DFT results

Crystal  Space group  System  Method  Volume [Å³ per atom]  measured
ZrWS₂  Pmm2  -2% uniaxial strain parallel to [010]  rev-vdW-DF2  15.9  -
barium boride (BaB₆)  Pm3̄m  biaxial ε_∥ = -1.5%, (111) plane  DFT (PBEsol)  10.7  unstrained BaB6 (Pm-3m): volume 11.11 Å³/atom (diffraction)
Ti₃CrN₄  Pm3̄m  -  vdW-DF-C09  9.2  -
ordered In₀.₅Al₀.₅P  P4̄m2  -1% uniaxial strain parallel to [110]  MS2  22.8  -
Sn₃Zn₂CdS₃Se₃  P31m  -  DFT (PBEsol)  28.0  -
SnSiO4  P21  -  PET-MAD-S 1.6 (machine-learned potential)  14.6  -
Na₂NiAs₂  Cmcm  -  MACE-MPA-0 (machine-learned potential)  22.1  -
TaNb₂N₃  C2/m  -  DFT (PBEsol)  10.5  -
Co₃GeSnS₂  R3̄m  biaxial ε_∥ = -1%, (0001) plane  DFT (PBEsol)  13.8  -
Lu2InGaSe6  P-6m2  at 3 GPa  DFT (PBEsol)  25.2  -
titanium(IV) oxide (TiO₂)  P3₂21  +0.8% uniaxial strain parallel to [11̄00]  PET-MAD-S 1.6 (machine-learned potential)  19.8  unstrained TiO2 (P42/mnm): volume 10.41 Å³/atom (diffraction)
InCrV2O8  C2/m  -2% biaxial strain in the (001) plane  DFT (PBEsol)  12.1  -
Ge₂VSbTe₅  P3m1  -  DFT-LDA  26.5  -
Fe₇PtPd₆  P4/mmm  biaxial ε_∥ = -0.75%, (001) plane  DFT (PBEsol)  13.1  -
TaW₂Mo  C2/m  C2/m ordering, 44% unlike pairs  r2SCAN meta-GGA  16.3  -
ordered Ga₀.₂Al₀.₈As  Cm  -  PET-MAD-S 1.6+D3(BJ) (machine-learned potential)  22.6  -